Calculated properties

Ba2ZrTiO6 (#99), Fe_Ti, sublattice concentration 1/4 by PBEsol (remark: doubtful) → computed largest spacing between adjacent energy levels near the Fermi level 0.769 eV; vs experiment: undoped Ba2ZrTiO6 (alloy, Pm-3m): band gap 3.3 eV (diffuse reflectance)